Computed values

Formula	Space group	Case	Theory	Remark	Result	experiment
fcc Pd	-	-	PBE	-	elastic modulus C44 63.83 GPa; Poisson's ratio νH in the Hill approximation 0.382; polycrystalline longitudinal elastic wave velocity vl 4.431 km s⁻¹; isotropic aggregate VS 1.934 km s⁻¹; Debye temperature ΘD from the average sound velocity 261.8 K	C44 = 71.73 GPa (cubic, single crystal, 300 K), Poisson's ratio = 0.375, longitudinal speed of sound = 4540 m/s (fcc, 293 K), transverse speed of sound = 1932 m/s (polycrystal, 293 K), Debye temperature = 275 K (from elastic constants, elastic constants extrapolated to 0 K)
GeSc2Se2Te2	#160	2 GPa	PBE+D3(BJ)	-	density of electronic states g(E) within roughly 0.2 eV on either side of the Fermi level 0.841 states/eV per atom	-
CuGaSSe	#9	biaxially strained by -2.4% in the (100) plane	r2SCAN	-	electron effective mass 0.11 m0	-
MgZn2Te3	#44	-	mBJ	-	theoretical electronic band gap 2.66 eV	-
MgPb	#166	-	PBEsol	doubtful	average vF 12.49 10⁵ m/s	-
Pb5S3Te2	#166	biaxially strained by +0.8% in the (0001) plane	MACE-MPA-0 (machine-learned potential)	-	ΔE vs. the undeformed cell 0.709 meV per atom; mean in-plane normal stress in the tension-positive convention 0.468 GPa	-
Mo3CrN4	#10	biaxially strained by +1% in the (001) plane	PBEsol	doubtful	theoretical electronic band gap 0.00 eV	-
zinc-blende InP	F-43m	-1% uniaxial strain along [111]	WC	-	hole eff. mass (directional harmonic avg.) 0.110 m0	unstrained InP (F-43m): hole mass = 0.42 m_e (density-of-states)
Li2Mg3F8	R-3m	-	LDA+U	-	theoretical electronic band gap 6.74 eV	-
GeSi4	#160	biaxially strained by +0.75% in the (0001) plane	GFN1-xTB (tight binding)	-	electron effective mass 0.35 m0	-
fcc Ag	-	-	MACE-MPA-0 (machine-learned potential)	-	cell volume per atom 18.0 Å³ per atom	volume = 17.05 Å³/atom (293 K, diffraction)
SnGeO4	#13	+2% biaxial (001) strain at constant perpendicular cell length	PBE	doubtful	hole eff. mass (directional harmonic avg.) 3.876 m0; ΔE vs. the undeformed cell 10.32 meV per atom	-
NbSiC2	#156	ordered P3m1 structure with 38% unlike-atom pairs	r2SCAN	doubtful: it includes the strain energy of another functional's geometry	formation energy per atom -0.02 eV atom⁻¹	-
HfSiO4	#3	[001]–[010] shear strain: +1.5%	GLLB-SC	-	theoretical electronic band gap 8.35 eV	unstrained HfSiO4 (amorphous): band gap = 6.0 eV
spinel CdRh2O4	-	-	revPBE	-	electron effective mass 0.55 m0	-
Mg2LiPd	Fm-3m	on the lattice of Mg2PtPd	PBE	-	mean nearest-neighbour (NN) spacing 2.749 Å; mean distance between the lithium site and the 8 closest atoms 2.749 Å	-
Ru3NiRh2Al6	Cmmm	-	PBEsol	-	formation energy per atom -0.82 eV atom⁻¹	-
Cd2MnS2Se	#156	-	SevenNet-l3i5 (machine-learned potential)	not the ground state	K0 53 GPa	-
rock salt HgTe	-	-	WC	-	density of electronic states g(E) within roughly 0.4 eV on either side of the Fermi level 0.498 states/eV per atom	-
zinc-blende GaN	F-43m	-	MS2	-	ΔE relative to the WZ phase 6.74 meV per atom	-
Cu8S7Se	#156	-	SevenNet-l3i5 (machine-learned potential)	-	K0 95 GPa	-
ZnIn2O4	#62	+2.4% uniaxial deformation along [100]	PBEsol	-	maximum first-shell bond length around oxygen 2.248 Å; average lateral strain -1.036 %	-
PtPdNi2	#47	-	EAM (force field)	-	cell volume per atom 12.8 Å³ per atom	-
rock salt YN	#225	-	B3LYP	-	theoretical electronic band gap 1.64 eV	band gap = 1.5 eV
SrPbTi2O6	#123	-	RPBE	doubtful	electron effective mass 0.66 m0	-
TiTa2NbRu4	#65	16 GPa	PBE	-	density of electronic states g(E) within roughly 0.2 eV on either side of the Fermi level 0.854 states/eV per atom	-
CdZnTe2	#156	-	PBE	without LO-TO splitting	top zone-centre optical mode 164 1/cm	-
LaNi4Cu	#187	+0.5% uniaxial deformation along [0001]	PBE	-	density of electronic states g(E) within roughly 0.2 eV on either side of the Fermi level 0.936 states/eV per atom; spin polarization P close to the Fermi level -32.56 %; largest atomic spin magnetic moment 0.166 Bohr magnetons	-
HfSn3S2Se6	#156	biaxially strained by +0.8% in the (0001) plane	HSE06@PBE	-	theoretical direct band gap 1.583 eV	-
1T-HfS2	P-3m1	-	GW (G0W0@PBE)	-	theoretical electronic band gap 1.86 eV	band gap = 1.96 eV (1T octahedral layered)
Ga2Al4SbAs5	#156	-	PET-OMat-S (machine-learned potential)	-	formation energy per atom -0.35 eV atom⁻¹	-
YIn2N3	Immm	-	PBE	doubtful: the gap is so narrow that the bands may be inverted	electron effective mass 0.08 m0	-